Compound  Space group  System  Method  Result  experiment
ScNbSe4  P-6m2  -  LDA  density of states N(E) averaged over approximately E_F ± 0.2 eV 1.059 states/eV per atom  -
Pb2HfTiO6  No. 123  cell parameters taken from Pb2HfZrO6  PBE  computed min. direct gap 1.709 eV  -
MgO  F-43m  -  r2SCAN  cell volume per atom 11.9 Å³ per atom  MgO (Fm-3m): volume = 9.28 Å³/atom (77 K, diffraction)
Hf3NbN4  Cmmm  -  PBEsol  density of states N(E) averaged over approximately E_F ± 0.2 eV 0.359 states/eV per atom; Hill shear modulus 170.4 GPa; Young's modulus (Voigt–Reuss–Hill average) 428.0 GPa; isotropic Poisson ratio (VRH) 0.256; polycrystalline longitudinal elastic wave velocity v_l 6.398 km/s; transverse elastic wave velocity in the polycrystal 3.664 km/s  -